First-principles data

With HSE06+D3(BJ), we obtain for orthorhombic CCl2F3I [Cmce, #64] (uniaxially strained by +1.2% along [001]) a calculated min. direct gap of 3.297 eV and a directional harmonic mean hole mass ⟨1/m_h*⟩⁻¹ of 1.345 m_0. With PET-OMat-S (machine-learned potential), we obtain for In3Al2Sb2As3 [Imm2] (+3% biaxial strain in the (010) plane) a V/N of 30.8 A^3/atom. Calculations on cubic V (vanadium) [Pm-3n, #223] with OFR2 yield an average DOS within approximately ±0.2 eV of the Fermi level of 1.244 states/eV per atom. Calculations on tetragonal PrNiSi [P4/nmm, #129] with DFT-HSE06 yield a magnetization M of 0.82 μB/atom. Calculations on TiFe3Al2 [P4/mmm] (-2.4% biaxial strain in the (001) plane) with MS2 yield an average DOS within approximately ±0.2 eV of the Fermi level of 0.519 states/eV per atom, a spin polarisation of the electronic states near the Fermi level of -15.29 %, a largest atomic spin magnetic moment of 0.971 μB, a strain energy of -11.81 meV/atom and a mean in-plane stress (negative in compression) of -4.509 GPa. Calculations on tetragonal V3As2 [P4/m, #83] with DFT-PBEsol yield a formation energy of -0.52 eV per atom. Calculations on orthorhombic Ga4AlP3Sb2 [Imm2, #44] with PET-MAD-S 1.6 (machine-learned potential) yield a lowest Γ-point phonon frequency excluding acoustic modes (imaginary reported as negative) of 51.79 cm^-1. With DFT-PBEsol, we obtain for orthorhombic Zr3Hf2TiGe2P [Amm2, #38] (Amm2 atomic arrangement with 67% mixed pairs) a V/N of 18.2 A^3/atom. With rev-vdW-DF2, we obtain for trigonal BiSF [P3m1, #156] a G_VRH of 17.89 GPa, a Young's modulus E in the Hill approximation of 46.49 GPa, an energy per atom referenced to the Pnma structure of 60.96 meV/atom and a ν_VRH of 0.299. With sX-LDA, we obtain for monoclinic Ga2Se2S [Cm, #8] (keeping the Sb2Se2S lattice) (remark: doubtful: a control may not isolate what it is meant to, or may not be quite as described) a calculated min. direct gap of 0.834 eV and a directional harmonic mean hole mass ⟨1/m_h*⟩⁻¹ of 0.617 m_0. With optB88-vdW, we obtain for rhombohedral Ta2W3Al2 [R-3m, #166] an average DOS within approximately ±0.2 eV of the Fermi level of 0.658 states/eV per atom. With DFT-PBEsol, we obtain for PtInPb [P4/nmm] an average DOS within approximately ±0.2 eV of the Fermi level of 0.356 states/eV per atom. With r2SCAN+D3(BJ), we obtain for orthorhombic HfTe5 (hafnium pentatelluride) [Cmcm, #63] (uniaxially strained by +1.5% along [001]) a strain energy of 1.138 meV/atom and an axial stress under uniaxial loading (tensile positive) of 0.787 GPa. Calculations on orthorhombic FeCo2Ni2Pt [Amm2, #38] (Amm2 atomic arrangement with 57% mixed pairs) with PBEsol+DMFT yield a largest persistent d-electron local moment in the paramagnet of 2.469 μB and a maximum equal-time d-shell moment of 2.734 μB. Calculations on tetragonal Ga2Te5 (digallium pentatelluride) [I4/m, #87] (uniaxially strained by +3% along [100]) with DFT-r2SCAN (remark: doubtful) yield an electron effective mass of 0.21 m_0. With DFT-PBEsol, we obtain for SrYAgSe3 [Cmcm] (+0.5% biaxial strain in the (100) plane) a directional harmonic mean hole mass ⟨1/m_h*⟩⁻¹ of 0.361 m_0, a strain energy of 0.321 meV/atom and a mean in-plane stress (negative in compression) of 0.463 GPa. Calculations on cubic In4SnSe4 [Pa-3, #205] with DFT-HSE06 yield an electron effective mass of 0.13 m_0. With DFT-PBEsol, we obtain for trigonal AuPd2SnBi [P3m1, #156] a lowest Γ-point phonon frequency excluding acoustic modes (imaginary reported as negative) of 50.22 cm^-1, a reflectance (589 nm) of 69.31 %, an index of refraction n for 589 nm light of 2.469, an imaginary refractive index (589 nm) of 4.488, an index of refraction n for 193 nm light of 0.997 and an imaginary refractive index (193 nm) of 1.630. Calculations on tetragonal Mn2Ir3Zn [P4/mmm, #123] with OFR2 (remark: not the ground state; doubtful: it relaxed to a cell whose proportions differ from the given one's by over 8%) yield a V/N of 13.4 A^3/atom. Experiment gives unstrained Mg3N2 (Ia-3) a band gap of 2.8 eV. With TM, we obtain for anti-La2O3-type magnesium nitride (+1.5% biaxial strain parallel to (11-20)) a calculated min. direct gap of 1.623 eV. With DFT-PBEsol, we obtain for tetragonal Sc6Ru4FeCo [P4/mmm, #123] (uniaxially strained by +1% along [100]) a V/N of 15.6 A^3/atom. With PET-OMat-S (machine-learned potential), we obtain for NbIr2Co [P4/mmm] a lowest Γ-point phonon frequency excluding acoustic modes (imaginary reported as negative) of 120.0 cm^-1. Calculations on monoclinic Ge3Sn2SiN8 [Pm, #6] with DFT-r2SCAN (remark: doubtful) yield a directional harmonic mean hole mass ⟨1/m_h*⟩⁻¹ of 9.167 m_0. Calculations on CH4N2O [P21/c] with SCAN0 yield a calculated bandgap energy of 7.20 eV. With SevenNet-l3i5 (machine-learned potential), we obtain for tetragonal Co5CuP [P4/mmm, #123] an elastic tensor component C44 of 99.28 GPa, a ν_VRH of 0.288, a polycrystalline longitudinal elastic wave velocity v_l of 5.563 km/s, a polycrystalline shear wave velocity of 3.035 km/s and a θ_D from elastic constants of 448.4 K. With MACE-MPA-0 (machine-learned potential), we obtain for cubic TaCoCu4 [F-43m, #216] (remark: without LO-TO splitting) a highest phonon wavenumber at q = 0 (without LO–TO splitting) of 345 cm^-1. With MACE-MPA-0 (machine-learned potential), we obtain for rhombohedral In3O [R-3c, #167] a V/N of 21.8 A^3/atom. Calculations on trigonal MgZn7S7Se [P3m1, #156] with B3PW91 yield a calculated bandgap energy of 3.28 eV. With TASK, we obtain for monoclinic C18H8N4O2 [P21/c, #14] (under an applied pressure of 1 GPa) a calculated bandgap energy of 1.46 eV. With DFT-PBEsol, we obtain for Ca4SnGeTe6 [C2/m] (remark: doubtful) an electron effective mass of 0.12 m_0. With DFT-r2SCAN, we obtain for cubic YAl12 [Fm-3m, #225] an incompressibility of 55 GPa. With DFT-PBEsol, we obtain for rhombohedral Rh3Ni2 [R-3m, #166] a formation energy of 0.06 eV per atom.